AlGaSbAs (Cm); PBEsol+D3(BJ) (remark: doubtful: it includes the strain energy of another functional's geometry); E_form: -0.14 eV atom⁻¹
Ba2TiNbS6 (P-3m1); DFT (r2SCAN); N(E) within ~0.2 eV of EF: 0.098 states/eV per atom
CsI (Fm-3m), +1.5% biaxial strain in the (001) plane; PBE+D3(BJ); lowest q = 0 optical phonon frequency ν_opt (minus sign if imaginary): 57.26 cm⁻¹
C, two-dimensional structure, +1% in-plane uniaxial strain perpendicular to the shortest lattice vector, other dimensions fixed; DFT (PBE); thickness d from the bottommost to the topmost atom: 0.000 angstrom
GaTa (Cmmm), under uniaxial strain of -3% in the [010] direction; DFT (PBE); lattice constant a: 3.685 angstrom; cell length b: 4.289 angstrom; c-axis lattice parameter: 4.203 angstrom; density ρ: 12.53 g/cm³; average nearest-neighbor distance: 2.795 angstrom; shortest Ga–neighbor distance in the first coordination shell: 2.795 angstrom
CuPt-ordered In2AsSb (R3m); PBE+D3(BJ); average volume per atom: 31.8 Å^3/atom
Ir3Co2Al5 (C2/m); PET-OMat-S (machine-learned potential); K0: 204 GPa
HfW3S4O4 (Cmmm), biaxially strained by -1.5% in the (001) plane; optB88-vdW; N(E) within ~0.4 eV of EF: 0.429 states/eV per atom
InPO3 (R3m), under uniaxial strain of -1.5% in the [11-20] direction; HSE06@PBE; calculated smallest valence-to-conduction band gap at the same k-point: 2.241 eV
2H-Ge, under uniaxial strain of -1.5% in the [11-20] direction; GFN1-xTB (tight binding); lowest q = 0 optical phonon frequency ν_opt (minus sign if imaginary): 48.22 cm⁻¹
Ba2TiSnO6 (P4/mmm), biaxially strained by -3% in the (001) plane; DFT (PBE); ε⊥ (normal to the (001) plane): 2.356 %
HfSSe (P3m1), biaxially strained by +0.5% in the (0001) plane; PBE+D3(BJ); calculated smallest valence-to-conduction band gap at the same k-point: 1.588 eV
Mg2Zn5O7 (Cm); rigid-ion Morse (force field); lowest q = 0 optical phonon frequency ν_opt (minus sign if imaginary): 82.72 cm⁻¹
AlPO4 (P21); MACE-MPA-0 (machine-learned potential); average volume per atom: 16.4 Å^3/atom; vs observed: AlPO4 (P3121): volume 12.89 Å³/atom (diffraction)
Hf2Zr2C3N (R-3m), +1.6% (10-10) biaxial strain, out-of-plane dimension fixed; DFT (PBE); N(E) within ~0.2 eV of EF: 0.175 states/eV per atom; strain energy: 11.26 meV/atom; average of the two in-plane principal stresses (tension taken as positive): 8.761 GPa
RbAgIn2Br8 (P-1), pressure: 4 GPa; DFT (PBE); average volume per atom: 28.8 Å^3/atom